{"compound": "ordered Hf0.75Zr0.25O2", "space_group": "I-42m, tetragonal", "system": "+2% biaxial strain in the (001) plane", "method": "r2SCAN meta-GGA", "remark": "doubtful: two programs disagree under PBEsol", "harmonic average of the effective mass of holes over crystal directions [mₑ]": 1.449}
{"compound": "Al1 Cu5 Ni6", "space_group": "Immm, orthorhombic", "system": "-1% uniaxial strain along [010]", "method": "EAM (force field)", "mean atomic volume [Å^3/atom]": 11.6}
{"compound": "Fe1 Pt6 W1", "space_group": "P4/mmm, tetragonal", "method": "MACE-MPA-0 (machine-learned potential)", "E_f [eV per atom]": -0.22}
{"compound": "Hf2RuIr", "space_group": "Fm-3m", "method": "GW (G0W0@PBE)", "theoretical energy gap [eV]": 0.00}
{"compound": "B1 Ba1 Ga1 O4", "space_group": "Pnma, orthorhombic", "method": "r2SCAN meta-GGA", "crystal density [g cm⁻³]": 5.360, "average nearest-neighbor distance ⟨d_NN⟩ [Å]": 1.682, "a-axis lattice constant [Å]": 6.495, "length of lattice vector b [Å]": 6.027, "lattice parameter c [Å]": 8.923, "Ba-site bond length averaged over the 4 nearest neighbours [Å]": 2.628}
{"compound": "Ag5 Al1 Pd1", "space_group": "P1, triclinic", "system": "at 16 GPa", "method": "r2SCAN meta-GGA", "a-axis lattice constant [Å]": 4.708, "length of lattice vector b [Å]": 4.819, "lattice parameter c [Å]": 4.828, "crystal density [g cm⁻³]": 10.70, "average nearest-neighbor distance ⟨d_NN⟩ [Å]": 2.689, "minimum distance from Pd to its nearest neighbors [Å]": 2.648}
{"compound": "L12 Ni3In", "method": "DFT (PBEsol)", "magnetization M [μB/atom]": 0.17}
{"compound": "anorpiment (As2S3)", "space_group": "P-1, triclinic", "method": "PBEsol+D3(BJ)", "remark": "doubtful: it relaxed to a cell whose proportions differ from the given one's by over 8%", "harmonic average of the effective mass of holes over crystal directions [mₑ]": 0.950}
{"compound": "C3H5N5", "space_group": "P21/c", "system": "at 1 GPa", "method": "rVV10", "remark": "without LO-TO splitting", "ω_max(Γ) [cm⁻¹]": 3179}
{"compound": "Cd4 S1 Se2 Te1", "space_group": "P4/mmm, tetragonal", "method": "r2SCAN meta-GGA", "c33 [GPa]": 108.8, "c44 [GPa]": 29.03, "Poisson's ratio (Voigt–Reuss–Hill average)": 0.294, "polycrystalline longitudinal elastic wave velocity v_l [km/s]": 3.995, "v_t (polycrystal) [km/s]": 2.158, "Debye temperature from elastic constants [K]": 249.3}
{"compound": "LaO2", "space_group": "P42/mnm", "method": "DFT (PBEsol)", "remark": "doubtful: a missing or small moment may come from starting with too little spin, or none", "D(E) averaged from about 0.2 eV below to about 0.2 eV above E_F [states/eV per atom]": 0.301, "energy relative to the C2/m phase [meV atom⁻¹]": 435.0}
{"compound": "As1 Ga1 In1 P1", "space_group": "Ima2, orthorhombic", "method": "DFT (PBEsol)", "mean atomic volume [Å^3/atom]": 24.0}
{"compound": "Au1 I6 Na1", "space_group": "P-1, triclinic", "method": "HSE06 hybrid DFT", "mean atomic volume [Å^3/atom]": 47.9}
{"compound": "Ca1 O2", "space_group": "I4_1/amd, tetragonal", "method": "AM05", "remark": "doubtful: it includes the strain energy of another functional's geometry", "energy relative to the I4/mmm phase [meV atom⁻¹]": 640.6}
{"compound": "1T-NbS2", "system": "+2.4% uniaxial strain along [1-100]", "method": "DFT-LDA", "D(E) averaged from about 0.2 eV below to about 0.2 eV above E_F [states/eV per atom]": 0.643, "mean magnitude of the group velocity on the Fermi surface [10⁵ m/s]": 4.283}
{"compound": "I6 In1 Mn1 Sn1 Tl1", "space_group": "R3, rhombohedral", "method": "DFT-LDA", "E_f [eV per atom]": -0.88}
{"compound": "Hf1 Nb1 Si4 Ti2", "space_group": "Pmmm, orthorhombic", "system": "on the lattice of Ti2NbVSi4", "method": "DFT-LDA", "D(E) averaged from about 0.2 eV below to about 0.2 eV above E_F [states/eV per atom]": 0.491}
{"compound": "H3 Li1 O2", "space_group": "C2/m, monoclinic", "system": "-0.75% biaxial strain in the (001) plane", "method": "DFT-LDA", "remark": "doubtful", "harmonic average of the effective mass of holes over crystal directions [mₑ]": 2.708}
{"compound": "TiAlB4", "space_group": "P6/mmm", "system": "-1.5% biaxial strain in the (11-20) plane", "method": "r2SCAN meta-GGA", "D(E) averaged from about 0.4 eV below to about 0.4 eV above E_F [states/eV per atom]": 0.183, "energy relative to the unstrained structure [meV atom⁻¹]": 7.301, "average in-plane stress (tensile positive) [GPa]": -9.258}
{"compound": "Ni2 Se3", "space_group": "R-3m, rhombohedral", "system": "on the lattice of Pt2Se3", "method": "DFT-LDA", "D(E) averaged from about 0.2 eV below to about 0.2 eV above E_F [states/eV per atom]": 0.563}
{"compound": "InGa6P7", "space_group": "I-4m2", "method": "PET-OMat-S (machine-learned potential)", "bulk modulus B_0 [GPa]": 73}
{"compound": "Ag5 F4 I1", "space_group": "I4/m, tetragonal", "method": "HSE06 hybrid DFT", "a-axis lattice constant [Å]": 8.098, "lattice parameter c [Å]": 5.495, "crystal density [g cm⁻³]": 6.840, "average nearest-neighbor distance ⟨d_NN⟩ [Å]": 2.362, "minimum distance from I to its nearest neighbors [Å]": 2.747, "longest I bond length in the first coordination shell [Å]": 2.815}
{"compound": "Ba1 Se3 Zr1", "space_group": "I4/mcm, tetragonal", "method": "DFT (PBEsol)", "c11 [GPa]": 93.33, "c12 [GPa]": 38.69, "c13 [GPa]": 46.11, "c33 [GPa]": 134.3}
{"compound": "Ge1 Ni2", "space_group": "P6_3/mmc, hexagonal", "method": "rSCAN", "D(E) averaged from about 0.2 eV below to about 0.2 eV above E_F [states/eV per atom]": 0.580}
{"compound": "C22H12S4", "space_group": "P-1", "system": "at 1 GPa", "method": "r2SCAN+rVV10", "mean atomic volume [Å^3/atom]": 10.1, "observed": "C22H12S4 (P-1) at ambient pressure: volume = 10.92 Å³/atom (93 K, diffraction)"}
{"compound": "Mn1 Ni2 Rh5", "space_group": "I4/mmm, tetragonal", "method": "r2SCAN meta-GGA", "a-axis lattice constant [Å]": 3.760, "lattice parameter c [Å]": 14.75, "crystal density [g cm⁻³]": 10.94, "average nearest-neighbor distance ⟨d_NN⟩ [Å]": 2.586}
{"compound": "Tl2PdF3Br", "space_group": "Amm2", "system": "+6.75% shear strain between [001] and [100]", "method": "GLLB-SC", "harmonic average of the effective mass of holes over crystal directions [mₑ]": 1.319}
{"compound": "Co2 N1 Zr8", "space_group": "C2/m, monoclinic", "system": "-1.2% uniaxial strain along [010]", "method": "vdW-DF", "remark": "doubtful: the average over energy may be far from the value at the Fermi level itself, and can even change the other way", "D(E) averaged from about 0.4 eV below to about 0.4 eV above E_F [states/eV per atom]": 0.945}
{"compound": "Ba1 O5 Sn1 Zr1", "space_group": "C2/c, monoclinic", "method": "r2SCAN meta-GGA", "median photon energy of the optical transitions [eV]": 8.907}
{"compound": "Ti4VAl3", "space_group": "I4/mmm", "method": "DFT (PBEsol)", "theoretical energy gap [eV]": 0.00}
{"compound": "Lu2 O5 Sr3 Te1", "space_group": "P4/mmm, tetragonal", "method": "TASK", "theoretical energy gap [eV]": 3.92}
{"compound": "Au1 Cu1 In1 Sn2", "space_group": "P3m1, trigonal", "method": "HSE06 hybrid DFT", "bulk modulus B_0 [GPa]": 57}